Computed values

Within r²SCAN, at 300 K with vibrations, Ag6Zn2Si (Imm2) is found to have a r2SCAN volume at room temperature including vibrational effects of 16.53 A^3/atom.
Within r²SCAN+rVV10, PbGe2I6 (R-3) is found to have a ρ_calc of 5.44 g/cm³, an E_hull (compound itself excluded from the hull) of 7 meV atom⁻¹ and a cohesive energy of 2.66 eV atom⁻¹.
Within r²SCAN+rVV10, Sc2Ge2O7 (P43212) is found to have an E_f of -2.81 eV atom⁻¹.
Within r²SCAN+U, Cs4Li3Fe2Cr3O16 (P3) is found to have an E_f of -1.94 eV atom⁻¹.
Within HSE, β-InSe is found to have a calculated band gap Eg of 1.20 eV. In the lab, it shows a band gap of 1.34 eV (as the energy of the lowest free exciton, at 17 K, by optical absorption, on a single crystal).
Within HSE06 with spin-orbit coupling where it matters, at 300 K, BeAlB (F-43m) is found to have a HSE06 electron DOS mass of 0.63 mₑ.
MgH2 (P-3m1) (temperature: 300) was studied in Boltzmann equation in PET-MAD, on a structure that the potential relaxed and DFT didn't, where its κC/(κP + κC) at room temperature (phonon BTE, ML potential) equals 1.00 %, its Γ_4ph/Γ_total of heat-carrying modes (300 K, BTE, ML potential) equals 9.0 %, its mean free path above which phonons carry half of the heat at room temperature (Boltzmann transport, machine-learned potential) equals 25.8 nm, its lattice thermal conductivity κa at room temperature (Boltzmann transport, ML potential) equals 22.77 W/m-K, its κ_lat along the b axis at room temperature from the phonon Boltzmann equation with a machine-learned potential equals 22.77 W/m-K and its κL along c at room temperature (MLIP-BTE) equals 1.93 W/m-K.
Within r²SCAN, CdGa4ON4 (R3m) (without spin polarization) is found to have a volume of 11.9 A^3/atom.
Within HSE, Sr2Mn2BiSbH2 (P4mm) is found to have a volume of 22.6 A^3/atom.
Pb2Se11 (P1) was studied in r²SCAN+rVV10, where its volume equals 28.8 A^3/atom.
Within r²SCAN, the (11-22) surface of Ta5N6 (P63/mcm) is found to have a surface energy of 2.21 J/m^2.
Within r²SCAN, Sr2Ti2O5 (P4/mmm) is found to have a volume of 13.2 A^3/atom.
Within r²SCAN, Tl6UO12 (R-3) is found to have a magnetic moment per atom of 0.00 μ_B/atom.
Within r²SCAN+rVV10, Cu6As4S9 (P21) is found to have a bulk modulus B of 69 GPa.
Bi3Te2S2 (C2/m) was studied in r²SCAN+rVV10, from the optical spectrum, where its plasma frequency of the conduction electrons equals 2.97 eV.
Within GGA-PBEsol, ZrMoC2 (R-3m) is found to have a shear modulus μ of 199 GPa and a modulus of elasticity of 489 GPa.
Within r²SCAN+rVV10, MoSCl (F-43m) (temperature: 300) is found to have a lattice thermal conductivity along the c axis at room temperature (BTE, r2SCAN) of 7.98 W/m-K and an isotope effect P = κ_pure/κ_nat − 1 on the lattice thermal conductivity at room temperature in vdW-corrected r2SCAN of 3.8 %.
Within r²SCAN+rVV10, YRhSi2 (Cmcm) is found to have a ρ_calc of 5.87 g/cm³, an E_hull (compound itself excluded from the hull) of 32 meV atom⁻¹, a cohesive energy of 5.94 eV atom⁻¹ and a density of states at the Fermi level of 0.41 per eV per atom.
The (211) surface of sulvanite-type Cu3VTe4 (P-43m) was studied in r²SCAN (remark: may be polar), where its surface energy equals 0.55 J/m^2.
NiCu2Al6 (I4/mmm) was studied in r²SCAN, where its phonon-limited resistivity at room temperature along the most conductive direction (r2SCAN) equals 4.70 μΩ cm, its resistivity anisotropy ρ_max/ρ_min (r2SCAN) equals 1.12, its r2SCAN electron-phonon resistivity at 77 K in the Ziman approximation equals 0.46 μΩ cm, its r2SCAN relative temperature coefficient of the electron-phonon resistivity, d(ln ρ)/dT, at room temperature equals 0.401 % per K, its Drude relaxation time at room temperature (r2SCAN) equals 16.0 fs and its plasma energy ħω_p (r2SCAN) equals 7.92 eV.
Rb2PbO3 (Cmc21) was studied in DD-r²SCANH with spin-orbit coupling, where its DD-r²SCANH Eg(min. direct) − Eg(fundamental) equals 0.01 eV.
Within r²SCAN+rVV10, Cd2SbAs3 (C2) is found to have a bulk modulus B of 42 GPa.
PtTe (R-3m) was studied in r²SCAN+D4, where its ρ_calc equals 10.98 g/cm³, its E_hull (compound itself excluded from the hull) equals 39 meV atom⁻¹ and its density of states at the Fermi level equals 0.49 per eV per atom.
LiCa4GaAs4 (P21) was studied in HSE, where its E_f equals -1.13 eV atom⁻¹.
WFeGe (F-43m) was studied in HSE, where its calculated minimum direct band gap equals 1.79 eV.
InO(20-21) (P63/mmc) was studied in r²SCAN, where its surface energy equals 0.70 J/m^2.
CuGaSe2 (P-4m2) was studied in HSE, where its E_f equals -0.62 eV atom⁻¹. In the lab, CuGaSe2 (I-42d) shows a formation enthalpy of -316.6 kJ/mol, or -0.8203 eV/atom.
Si3As4 (P21/m) (temperature: 300) was studied in Boltzmann equation in PET-MAD, on a structure that the potential relaxed and DFT didn't, where its average κL at room temperature (MLIP, BTE) equals 12.88 W/m-K, its lattice contribution to the thermal conductivity at room temperature, maximum over all directions (Boltzmann transport, machine-learnt potential) equals 28.72 W/m-K, its MLIP-BTE phonon thermal conductivity at room temperature, minimised over all directions equals 1.89 W/m-K, its MLIP-based Boltzmann-transport lattice thermal conductivity anisotropy (highest/lowest direction) at room temperature equals 15.23, its average lattice thermal conductivity without isotope scattering at room temperature from the Boltzmann transport equation with a machine-learned interatomic potential equals 12.95 W/m-K and its mean relative phonon linewidth at room temperature (BTE, machine-learning potential) equals 0.36 %.
MoO3 (P-1) (wavelength: 355, thickness: 2000, diameter: 50, bias: 3, gap: HSE06, bands: semilocal) was studied in HSE06, with r²SCAN's spin-orbit correction, where its calculated photodiode Eg equals 2.91 eV.
Within r²SCAN+rVV10, HfGe2N4 (P-3m1) (temperature: 300) is found to have a lattice thermal conductivity along the c axis at room temperature (BTE, r2SCAN) of 8.55 W/m-K.
Within r²SCAN, Cu2BeSiS4 (P-42m) is found to have a volume of 16.6 A^3/atom.
Within r²SCAN+rVV10, CsTaBr6(10-11) (R-3) is found to have a surface energy of 0.21 J/m^2.